DFT results

| Formula | Space group | Method | Modulus of elasticity in shear [GPa] | Young's modulus [GPa] | experimental value |
|---|---|---|---|---|---|
| monoclinic Pd-Cu-Au compound Pd$_5$Cu$_2$Au$_5$ | C2/m, no. 12 | r2SCAN meta-GGA | 43 | 119 | - |
| mercury thioindate thiospinel | - | r2SCAN+rVV10 | 22 | 61 | - |
| GdY2Ni9 | R-3m | r2SCAN meta-GGA | 60 | 158 | - |
| trigonal Co$_2$SbO$_6$ | P$\bar{3}$1m, no. 162 | r2SCAN+rVV10 | 133 | 340 | - |
| monoclinic lutetium yttrium molybdenum oxide (LuY$_{15}$Mo$_{16}$O$_{48}$) | Cm, no. 8 | r2SCAN+U | 71 | 189 | - |
| cubic Ca-Au-Sn compound CaAu$_4$Sn$_{12}$ | Im$\bar{3}$, no. 204 | r2SCAN meta-GGA | 19 | 53 | - |
| monoclinic rhenium germanide (ReGe$_2$) | C2/m, no. 12 | r2SCAN meta-GGA | 104 | 260 | - |
| orthorhombic calcium magnesium dioxide | Pmmn, no. 59 | r2SCAN meta-GGA | 93 | 226 | - |
| tetragonal Na$_4$SeS | P4/mmm, no. 123 | r2SCAN+rVV10 | 18 | 45 | - |
| tetragonal Cu2 Ga2 Sm1 | P4/nmm, #129 | r2SCAN meta-GGA | 44 | 116 | - |
| tetragonal K-Au-Tl compound KAu$_3$Tl$_4$ | P4/mmm, no. 123 | r2SCAN meta-GGA | 6 | 17 | - |
| Cr3Si-type Nb$_3$Si | - | r2SCAN meta-GGA | 79 | 208 | - |
| Cu3Au-type Pt$_3$Cd | - | r2SCAN meta-GGA | 54 | 150 | - |
| orthorhombic silver magnesium gallium telluride (AgMgGaTe$_3$) | C222, no. 21 | r2SCAN+rVV10 | 15 | 41 | - |
| Tb2MgPt2 | P4/mbm | r2SCAN meta-GGA | 30 | 81 | - |
| orthorhombic cesium cadmium telluride (Cs$_2$Cd$_3$Te$_4$) | Ibam, no. 72 | r2SCAN+rVV10 | 10 | 26 | - |
| tephroite (dimanganese silicate) | - | r2SCAN meta-GGA | 51 | 135 | shear modulus 53.1 GPa (single crystal, 295 K, Brillouin spectroscopy) |
| orthorhombic rubidium selenide (Rb$_2$Se$_3$) | Cmc2$_1$, no. 36 | r2SCAN+rVV10 | 10 | 25 | - |
| monoclinic barium indium iodide (Ba$_4$InI$_3$) | P2/c, no. 13 | r2SCAN+rVV10 | 9 | 23 | - |
| hexagonal dihafnium sulfide | P6$_3$/mmc, no. 194 | r2SCAN meta-GGA | 82 | 205 | - |
| columbite-type zinc metavanadate | - | r2SCAN meta-GGA | 61 | 163 | - |
| Ba2Cr2Ti4O13 | C2/m | r2SCAN+U | 75 | 192 | - |
| spinel cadmium gallium oxide | - | r2SCAN+rVV10 | 58 | 157 | - |
| rhombohedral aluminum titanium nitride (AlTiN$_2$) | R$\bar{3}$m, no. 166 | r2SCAN meta-GGA | 209 | 502 | Ti0.5Al0.5N (alloy): Young's modulus 450 GPa (film, sputtered coating, approximate value, residual stress -1.5 GPa) |